Calculated properties

When CaTaO2 [C2/m] is calculated with PET-OMat-S (machine-learned potential), the compression modulus is 170 GPa. We ran r²SCAN on Au5In [R32] and found that its compression modulus is 136 GPa. When silver tetrachlorogallate (AgGaCl4) [P-1] is calculated with SevenNet-0+D3(BJ) (machine-learned potential), the compression modulus is 11 GPa. When Ba3Ag3Cd2InGe6 [F222] is calculated with PET-OMat-S (machine-learned potential), the compression modulus is 48 GPa. When Ca8Pd [Fm-3m] is calculated with PET-OMat-S (machine-learned potential), the compression modulus is 19 GPa. We ran rVV10 on MnGeCl4 [C2/m] and found that its compression modulus is 24 GPa. When Ba2ZrO4 [I4/mmm] (keeping the Ba2AlO4 lattice) is calculated with r²SCAN, the compression modulus is 221 GPa. We ran PET-MAD-S 1.6 (machine-learned potential) on ordered HgS0.5Se0.25Te0.25 [I-42m] and found that its compression modulus is 48 GPa. When Ni5InP [P4/mmm] is calculated with r²SCAN, the compression modulus is 189 GPa. When NiGe3S4 [Pmmm] is calculated with MACE-MPA-0 (machine-learned potential), the compression modulus is 78 GPa. When Lu2MnIr4As3 [P-4m2] is calculated with SevenNet-l3i5 (machine-learned potential) (remark: not the ground state; doubtful: it relaxed to a cell whose proportions differ from the given one's by over 8%), the compression modulus is 150 GPa. We ran GGA-PBEsol on RbNa2Bi [Pmmn] and found that its compression modulus is 12 GPa. We ran MACE-MPA-0 (machine-learned potential) on MnLi3Zn4 [P4/mmm] and found that its compression modulus is 42 GPa. When ordered Rb2MgSn0.5Si0.5 [Amm2] (keeping the Cs4Mg2SnSi lattice) is calculated with PET-OMat-S (machine-learned potential), the compression modulus is 7 GPa. We ran PET-MAD-S 1.6 (machine-learned potential) on Ta2NbS4 [Pm] and found that its compression modulus is 92 GPa. We ran MACE-MPA-0 (machine-learned potential) on BeMn2Se2Te [P3m1] (remark: not the ground state) and found that its compression modulus is 47 GPa. We ran MACE-MPA-0 (machine-learned potential) on LaPtPdIn [P6_3mc] and found that its compression modulus is 73 GPa. When FeCo5Pd [R3m] is calculated with PET-OMat-S (machine-learned potential), the compression modulus is 169 GPa. We ran MEAM (force field) on MoPd4 [I4/m] and found that its compression modulus is 214 GPa. When CrPt9Cu2 [P4/mmm] is calculated with MACE-MPA-0 (machine-learned potential), the compression modulus is 224 GPa. We ran PET-MAD-S 1.6 (machine-learned potential) on Ta3Ge [I-4] (on the lattice of Ta3Si) and found that its compression modulus is 197 GPa. When MoV2N [P4/nmm] is calculated with GGA-PBEsol, the compression modulus is 270 GPa. When Sc2Pd2Ge3 [Cmcm] is calculated with PET-OMat-S (machine-learned potential), the compression modulus is 107 GPa. In experiments on TaP (I41md), the bulk modulus is 225 GPa (synchrotron XRD in a diamond anvil cell). When tantalum phosphide (TaP) [Fm-3m] is calculated with DFT-LDA, the compression modulus is 208 GPa. When ZrPd3Te2Se6 [P1] is calculated with PET-OMAD-S (machine-learned potential), the compression modulus is 49 GPa. We ran PET-OMat-S (machine-learned potential) on InGeP [R3m] and found that its compression modulus is 33 GPa. When RhCo4Ga5 [P4/mmm] is calculated with GGA-PBEsol, the compression modulus is 202 GPa. We ran GGA-PBEsol on sodium tellurate (Na2TeO4) [I4/mmm] and found that its compression modulus is 92 GPa. When NbFe2Ni5 [I4/mmm] (keeping the CrFe2Ni5 lattice) is calculated with PET-OMat-S (machine-learned potential), the compression modulus is 216 GPa. When ScSb2O4Cl [P4/mmm] is calculated with SevenNet-l3i5 (machine-learned potential), the compression modulus is 90 GPa. When HfTaSeTe3 [Pm] is calculated with r²SCAN+rVV10, the compression modulus is 32 GPa. We ran GGA-PBEsol on TlNiInF6 [P312] (keeping the TlNiGaF6 lattice) and found that its compression modulus is 53 GPa.